Simulation summary

[GGA-PBEsol] ordered Zn2Sn0.5Ge0.5O4 [C2/m, monoclinic], neutral O vacancy (V(O)) (next to 1 Sn and 3 Zn), 28-atom cell, from the pure elements: energy of formation = 3.57 eV
[MS-B86bl] Ag4 La1 Mg8 [I4/mmm, tetragonal]: electronic density of states near the Fermi level (within about 0.4 eV) = 0.511 states/eV per atom
[OFR2] Mg3Zn8Al [Cm], neutral Al-on-Mg antisite (next to 1 Al, 3 Mg and 12 Zn), 36-atom cell: electronic density of states near the Fermi level (within about 0.4 eV) = 0.297 states/eV per atom
[PET-OMat-S (machine-learned potential)] AgCu3 [R-3m]: incompressibility = 122 GPa
[r²SCAN] Ca1 Co1 H6 Li1(110) [F-43m, cubic], 7.1 Å film: calculated bandgap energy = 2.43 eV
[r²SCAN] ordered In0.8Ga0.2As [Cm, monoclinic], neutral In vacancy (V(In)) (site 4 of 4), 30-atom cell, from the pure elements (remark: doubtful): energy of formation = 3.73 eV
[MACE-MPA-0 (machine-learned potential)] SrNbO3 [R-3c], (11-20) surface, 11.4 Å film: E_surf = 1.00 J m-2
[HISS] monoclinic gadolinium oxyorthosilicate, substitutional Sm impurity at the Gd site (Sm(Gd)) (9-fold site), 1 in 8 (remark: doubtful): calculated widest DOS gap near the Fermi level EF = 5.602 eV; vs lab value: undoped Gd2SiO5 (monoclinic, P21/c): band gap 5.95 eV (single crystal)
[r²SCAN] Cu2 La2 P3 [P-1, triclinic], substitutional C impurity at the P site (C(P)) (8-fold site), 1 in 12: ΔE_sub = 3.31 eV
[r²SCAN+rVV10] In3Ga2AlN6 [R3], Cd substituting for Ga (site 1 of 2), 1 in 4 (remark: doubtful: the moment doesn't fit the electron count, so bands are partly filled on this k-mesh): net spin magnetization integrated over the cell = 0.743 μ_B, highest spin moment of any atom = 0.125 μ_B
[GGA-PBEsol] Ge1 Ni3 Pd2 Si3 [Amm2, orthorhombic]: electronic density of states near the Fermi level (within about 0.4 eV) = 0.356 states/eV per atom
[HSE] Al3 Co1 Sc3 Sn2 [P-62m, hexagonal] (remark: doubtful: it includes the strain energy of another functional's geometry): formation energy per atom = -0.59 eV per atom
[GGA-PBEsol] Co1 Fe2 Ni3 Pt2 [P4mm, tetragonal]: unit cell dimension a = 3.688 Å, c lattice constant = 7.044 Å
[r²SCAN+SOC] Nb2 S8 Ta1 W1 [P-6m2, hexagonal], neutral S vacancy (V(S)) (site 3 of 4), 48-atom cell, from the pure elements (remark: doubtful: it includes the strain energy of another functional's geometry): energy of formation = 2.31 eV
[r²SCAN] mercury sulfide [Pmn21, orthorhombic]: average volume per atom = 24.6 Å³/atom; vs lab value: HgS (F-43m): volume 25.05 Å³/atom (diffraction)
[B3PW91] In6GaAlN8 [Cm]: calculated widest DOS gap near the Fermi level EF = 1.590 eV, calculated energy gap between occupied and unoccupied states = 1.590 eV
[GGA-PBEsol] Al6 Co1 Ga2 [P31m, trigonal], neutral Ga vacancy (V(Ga)), 54-atom cell: electronic density of states near the Fermi level (within about 0.4 eV) = 0.353 states/eV per atom
[vdW-DF-cx] WTiMo2S8 [Pmm2], neutral Mo vacancy (site 1 of 2), 24-atom cell: electronic density of states near the Fermi level (within about 0.4 eV) = 0.622 states/eV per atom
[GGA-PBEsol] MgV2O2F6 [C2]: highest spin moment of any atom = 0.850 μ_B
[GGA-PBEsol] hexagonal gadolinia [P-3m1, trigonal], substitutional C impurity at the O site (C(O)) (6-fold site), 1 in 18: calculated widest DOS gap near the Fermi level EF = 1.341 eV, calculated energy gap between occupied and unoccupied states = 0.000 eV; vs lab value: undoped Gd2O3 (Ia-3): band gap 5.4 eV (at an unstated temperature)
[r²SCAN+D3(BJ)-ATM] InSb2S4F, Ge substituting for Sb (5-fold site) in a sheet, 1 in 8: net spin magnetization integrated over the cell = 1 μ_B, highest spin moment of any atom = 0.223 μ_B
[HSE] Ba1 Ga4 O7 [C2/c, monoclinic]: calculated widest DOS gap near the Fermi level EF = 4.248 eV, calculated energy gap between occupied and unoccupied states = 4.248 eV
[HISS] Nb5Cr4Al [P4/mmm], (101) surface, 12.2 Å film (remark: doubtful: it includes the strain energy of another functional's geometry): E_surf = 0.61 J m-2
[HLE17] Sn3 U1(111) [Pm-3m, cubic], 5.2 Å film (remark: not the ground state; doubtful): magnetic moment per atom = 0.96 Bohr magnetons per atom
[r²SCAN] Ba1 Ca2 Sn1(001) [Cmcm, orthorhombic], 9.0 Å film: E_surf = 0.62 J m-2
[vdW-DF-cx] Al3 Co1 Cu2(11-20) [P3m1, trigonal], 8.2 Å film (remark: doubtful: it includes the strain energy of another functional's geometry): E_surf = 1.82 J m-2
[HSE06+D3(BJ)] copper(I) telluride [C2/m, monoclinic], neutral Te vacancy (V(Te)), 24-atom cell: electronic density of states near the Fermi level (within about 0.4 eV) = 0.196 states/eV per atom
[r²SCAN] InGa5N5Sb [P3m1], neutral Ga vacancy (site 5 of 5), 36-atom cell, from the pure elements: energy of formation = 6.23 eV
[DFT-LDA] Li2TlI3 [P-4m2], Hg substituting for Tl, 1 in 4 (remark: doubtful): net spin magnetization integrated over the cell = 0.324 μ_B, highest spin moment of any atom = 0.108 μ_B
[HSE] Ge2 Hf1 N8 Si3 [C2/m, monoclinic], neutral N vacancy (V(N)) (next to 2 Ge and 2 Si), 56-atom cell: calculated widest DOS gap near the Fermi level EF = 1.601 eV, calculated energy gap between occupied and unoccupied states = 0.000 eV
[GGA-PBEsol] Hf1 Ni6 Si6 [P6/mmm, hexagonal]: calculated bandgap energy = 0.00 eV
[r²SCAN+D4] CdSiP2 [I-42d] (remark: doubtful: it includes the strain energy of another functional's geometry): formation energy per atom = -0.28 eV per atom; vs lab value: formation enthalpy -0.2819 eV/atom